DFT results

Task: estimate the HSE result for the (11-20) surface of GeSi (space group P-3m1) (4.0-Å-thick slab passivated with hydrogen).
Answer: electron affinity χ 2.53 eV

Q: What does GGA-PBE give for the (11-20) surface of WC-type tantalum monocarbide (space group P-6m2) (film 10.7 angstroms in thickness)?
A: The specific surface energy is 2.49 J m⁻².
In experiments on TaC (phase not stated), the mean surface energy is 1.29 J/m² (1373 K).

Q: What does PET-MAD-S 1.6 (machine-learned potential) give for BrClCuLi (space group P3m1)?
A: The wavenumber of the lowest-lying optical phonon at the Brillouin zone centre (negative if imaginary) is 40.92 cm^-1.

Q: What does rev-vdW-DF2 give for the (110) surface of PtSiZr (space group F-43m) (film 4.3 angstroms in thickness) (remark: doubtful: it includes the strain energy of another functional's geometry)?
A: The specific surface energy is 2.14 J m⁻².

Task: estimate the rSCAN result for a neutral vacancy on the silicon sublattice (V_{Si}) (site 2 of 2) in Ge2HfN8Si2Sn (space group P1) (28-atom simulation cell, with respect to the elemental phases) (remark: doubtful: it includes the strain energy of another functional's geometry).
Answer: E_f 9.23 eV

Q: What does GGA-PBE give for NaLiTaNbO6 (space group R3) (remark: doubtful: it includes the strain energy of another functional's geometry)?
A: The enthalpy of mixing ΔH_mix from the R3 end members NaLiTa2O6 and NaLiNb2O6 is 2.400 meV atom⁻¹.

Q: What does rev-vdW-DF2 give for P substituting for Cl in ZrCl3 (space group P63/mcm) (1 in 18) (remark: doubtful)?
A: The DOS within ~0.4 eV of E_F is 0.118 states/eV per atom.

Q: What does GGA-PBEsol give for MgZnCd3O5 (space group Cm) (remark: doubtful: the gap is so narrow that the bands may be inverted)?
A: The hole effective mass (harmonic mean over directions) is 0.193 m_0.

Q: What does rev-vdW-DF2 give for the (110) surface of W (tungsten) (film 11.2 angstroms in thickness)?
A: The specific surface energy is 3.67 J m⁻².
Measurements on W (Im-3m) find a mean surface energy of 2.9 J/m².

Q: What does RPBE give for LaLuO3 (lanthanum lutetium oxide) (space group P2_1/m)?
A: The calculated energy gap is 4.05 eV.
In the lab, LaLuO3 (perovskite, Pnma) shows an optical gap of 5.6 eV.

Q: What does PET-MAD-S 1.6 (machine-learned potential) give for a neutral interstitial hydrogen atom (H_{i}) in Al4CuIr (space group R-3m) (24-atom simulation cell, with respect to the elemental phases)?
A: The E_f is 0.32 eV.

Q: What does GGA-PBEsol give for substitutional ruthenium on the iridium site (Ru_{Ir}) in Co3GeIrSi3 (space group R3) (1 in every 4 substituted)?
A: The a is 6.377 Å, the c is 7.907 Å, the average of the 13 shortest interatomic distances from the doping site is 2.603 Å and the atomic volume change ΔΩ/Ω_0 is -0.161 %.

Q: What does GGA-PBEsol give for substitutional antimony on the silicon site (Sb_{Si}) (next to 3 Ge and 1 Si) in Ge3Si5 (space group P-43m) (10% Sb substitution)?
A: The a is 5.574 Å, the average of the 4 shortest interatomic distances from the doping site is 2.595 Å and the atomic volume change ΔΩ/Ω_0 is 3.451 %.

Q: What does PBE+U give for a two-dimensional (2D) nanosheet of CuO2Sn (space group P4mm) (1-layer) (remark: doubtful)?
A: The WF is 5.09 eV.

Task: estimate the PET-OMAD-S (machine-learned potential) result for the (010) surface of AgCa2Ge (space group Amm2) (film 5.8 angstroms in thickness).
Answer: specific surface energy 0.70 J m⁻²

Q: What does GGA-PBEsol give for the (010) surface of Ta2O5 (space group Cmmm) (19.7 Å film)?
A: The valence band maximum below the vacuum level is 5.67 eV.

Task: estimate the LDA result for the (311) surface of cubic strontium fluoride (space group Fm-3m) (film 8.8 angstroms in thickness).
Answer: valence band maximum below the vacuum level 6.87 eV
Experiment gives SrF2 (Fm-3m) an ionisation energy of 10.96 eV (printed as work function, Fermi energy plus half the gap).

Q: What does r²SCAN give for a neutral interstitial hydrogen atom (H_{i}) in B2 potassium bromide (potassium-rich, 32 atoms/cell)?
A: The E_f is 2.50 eV.

Task: estimate the r²SCAN+D3(BJ)-ATM result for Zn substituting for Ga (site 5 of 6) in Ga6P5As (space group Cm) (1 in 18).
Answer: calculated maximum gap around the Fermi energy 0.805 eV and calculated HOMO-LUMO gap 0.000 eV

Q: What does GGA-PBE give for Ge2MgO5 (space group Cmcm)?
A: The G_H is 71.75 GPa, the Hill Young's modulus E_H is 187.1 GPa, the ν_VRH is 0.304, the longitudinal wave velocity of the polycrystalline aggregate is 7.372 km/s, the polycrystalline shear wave velocity is 3.911 km/s and the Debye temperature from elastic constants is 584.3 K.

Task: estimate the LDA result for the (110) surface of Pt (platinum) (film 4.2 angstroms in thickness).
Answer: calculated energy gap 0.00 eV
In the lab, bulk Pt (Fm-3m) shows a band gap of 0 eV (a metal, no gap).

Q: What does revPBE give for NbSi4Ti3 (space group Pmmm)?
A: The calculated energy gap is 0.00 eV.

Q: What does GGA-PBE give for the (010) surface of PdSi6Sr2Zn (space group Cm) (film 4.4 angstroms in thickness)?
A: The WF is 3.87 eV.

Task: estimate the PBE+SOC result for a (001) thin film of TiSi2 (titanium disilicide) (≈8 Å thick, Ti → Nb substitution at the outermost Ti sites).
Answer: calculated energy gap 0.00 eV

Task: estimate the PET-OMAD-S (machine-learned potential) result for the (101) surface of Cu6P5Sr2 (space group I4/mmm) (film 8.1 angstroms in thickness).
Answer: specific surface energy 0.88 J m⁻²

Task: estimate the PET-MAD-S 1.6 (machine-learned potential) result for Ge3Sn5 (space group P-43m).
Answer: V/N 30.7 Å³ per atom

Task: estimate the GGA-PBEsol result for the (100) surface of Zr2Ti2NbN5 (space group C2/m) (13.4 Å film).
Answer: specific surface energy 2.79 J m⁻²

Task: estimate the GGA-PBEsol result for a (001) film of NbH (about 8 Å thick).
Answer: DOS within ~0.2 eV of E_F 0.825 states/eV per atom

Q: What does GGA-PBEsol give for the (010) surface of GeMoSi5W2 (space group Cm) (film 9.1 angstroms in thickness)?
A: The specific surface energy is 2.39 J m⁻².

Q: What does LDA give for the (11-20) surface of Cd2MgSeTe2 (space group P3m1) (film 4.5 angstroms in thickness) (remark: doubtful: it includes the strain energy of another functional's geometry)?
A: The specific surface energy is 0.34 J m⁻².

Q: What does PW91 give for a (0001) thin film of NiRe3 (film thickness ~9 Å)?
A: The WF is 4.95 eV.

Q: What does GGA-PBE give for substitutional germanium on the arsenic site (Ge_{As}) in AsCuSiZr (space group P4/nmm) (1 in every 8 substituted)?
A: The DOS within ~0.4 eV of E_F is 0.206 states/eV per atom.